Computed values

NbPd$_{2}$ in C2/m by HSE06 => cell volume per atom 15.4 Å³ per atom
SiGe in P-6m2 by M06-SX => cell volume per atom 20.9 Å³ per atom
ordered FrMnBr$_{2.5}$Cl$_{0.5}$ in Amm2 by r2SCAN (remark: not the ground state) => cell volume per atom 33.7 Å³ per atom
ordered Ga$_{0.25}$Al$_{0.75}$N in P$\bar{4}$3m, (111) plane strained biaxially by +1.5%, remaining dimensions unchanged by PBEsol+D3 => theoretical band gap 3.20 eV [experiment: Ga0.25Al0.75N (alloy, wurtzite, P63mc): band gap 5.25 eV (film, 300 K, deep-UV photoluminescence)]
KInCl3 in R3, +0.5% biaxial strain in the (0001) plane by r2SCAN => lowest optical-branch frequency at the BZ center (negative for an imaginary mode) 50.51 cm^-1, relative permittivity ε$_{r}$ (electronic contribution, averaged over directions) 3.111, long-wavelength index of refraction (isotropic average) 1.764
SrMg2Bi2 in I4/mmm, +2% biaxial strain in the (001) plane by PBEsol+D3 => energy relative to the unstrained structure 4.862 meV per atom, mean in-plane stress (negative in compression) 1.316 GPa
full-Heusler Ba$_{2}$AuSb by r2SCAN => theoretical band gap 0.91 eV
La3YBi4 in Cmmm, +4.5% shear strain between [100] and [001] by r2SCAN => lowest optical-branch frequency at the BZ center (negative for an imaginary mode) 45.94 cm^-1